First-principles data

crystal & space group & system & method & remark & result & measured \\
\hline
MgCu2 & P63/mmc & - & EAM (force field) & - & volume 15.2 Å³/atom & MgCu2 (Fd-3m): volume = 14.42 Å³/atom (diffraction) \\
ZrTaCoSi2 & I-4m2, no. 119 & Pt_Co, substituted fraction x = 1/5 & DFT-r2SCAN & doubtful & substitution energy -0.42 eV & - \\